DFT results

- Cr2O3 (R-3c), double counting: fixed, kelvin: 600: PBEsol+DMFT at 600 K with a fixed double counting magnetic ions' share of the states at the poorer edge of the gap by DMFT, taken as 0 if there is no gap or a wide band sets it 77 %
- RbScTiO4 (P-1): r2SCAN+rVV10 formation energy -3.27 eV per atom
- FeTiF8 (C2/m): r2SCAN+U+rVV10 largest atomic moment 3.19 μB, magnetisation 0.00 T, lead of parallel spins over the best other order -99 meV per magnetic atom
- zinc-blende magnesium selenide: G₀W₀@r2SCAN, before the exciton calculated band gap by G0W0, before the exciton 4.63 eV
- SrCa4Sb4 (Cmce): r2SCAN+rVV10 volume 31.5 Å³ per atom
- Ba3VO5 (P4/mmm): r2SCAN+U formation energy -2.91 eV per atom
- PbS (Pm-3m): DFT-r2SCAN formation energy -0.40 eV per atom [observed: PbS (Fm-3m): formation enthalpy -100.4 kJ/mol (298 K)]
- LiCaN (Cmcm): evGW0 from r2SCAN least direct gap by evGW0 1.70 eV
- B31 rhodium germanide: DFT-r2SCAN density 9.65 g/cm³, cohesive energy 5.22 eV/atom, states at Fermi level 0.46 per eV per atom [observed: density 9.7 g/cm³ (orthorhombic)]
- Cu3TeS4 (P-43m): DFT-PBE net magnetic moment 0.00 μB per atom
- MnGaSi (P4/nmm): DFT-r2SCAN volume 12.1 Å³ per atom
- tetragonal perovskite SrTcO3: DFT-r2SCAN volume 12.4 Å³ per atom
- ferrous fluoride (FeF2) (P2/m): r2SCAN+U largest atomic moment 3.47 μB, magnetisation 0.42 T, lead of parallel spins over the best other order -16 meV per magnetic atom [observed: FeF2 (P42/mnm): ordered moment 4 μB (for Fe, 23 K); FeF2 (amorphous): saturation moment per atom 1.3 μB (film, approximate; saturated at high field, below 21 K, magnetization)]
- TlMgBr3 (Pnma): r2SCAN+rVV10 volume 28.1 Å³ per atom
- Ba2VO4 (I4/mmm): PBE+U volume 15.5 Å³ per atom
- Cu2GeO4 (P2/m): DFT-r2SCAN largest atomic moment 0.62 μB, magnetisation 0.00 T, lead of parallel spins over the best other order -21 meV per magnetic atom [observed: Cu2GeO4 (I41/amd): ordered moment 0.89 μB (for Cu, 2 K, neutron powder diffraction)]
- Sr2VI6 (R-3): DFT-PBE net magnetic moment 0.33 μB per atom
- PdRuF7 (P21/m): r2SCAN+rVV10 net magnetic moment 0.00 μB per atom
- TaSiI3Cl5 (Pm): DFT-HSE06 calculated least direct gap 2.29 eV
- SrLa2Al2O7 (I4mm): r2SCANh volume 11.8 Å³ per atom
- Cs2UO4 (I4/mmm): r2SCAN+U net magnetic moment 0.00 μB per atom
- MgTe2O5 (Pbcn): DD-r2SCANH with spin-orbit coupling calculated band gap 4.16 eV
- Mn2RuGe (F-43m): DFT-r2SCAN density 8.71 g/cm³, energy above competing phases 33 meV/atom, cohesive energy 4.38 eV/atom, states at Fermi level 0.64 per eV per atom
- ordered Ni2Ge0.5Si0.5 (Pmc21): DFT-r2SCAN bulk modulus 197 GPa
- CuBrCl5 (P-1): DFT-PBE formation energy -0.24 eV per atom
- SmMo2Si2C (P4/mmm): the free ion's multiplets free f ion's effective moment at 300 K 1.6 μB
- (H3O)Rb2(HSO4)(SO4)·H2O (P1): DFT-r2SCAN density 2.16 g/cm³, energy above competing phases 29 meV/atom, cohesive energy 3.94 eV/atom
- TaI5 (C2/m): r2SCAN+rVV10 net magnetic moment 0.00 μB per atom
- Cu3TeS3Cl (R3m): r2SCAN+rVV10 net magnetic moment 0.00 μB per atom
- AlThTe3 (R-3): r2SCAN+rVV10 volume 36.0 Å³ per atom
- CaRhBi (Pnma): DFT-r2SCAN formation energy -0.65 eV per atom
- ThMnSi (Pnma): DFT-r2SCAN volume 20.6 Å³ per atom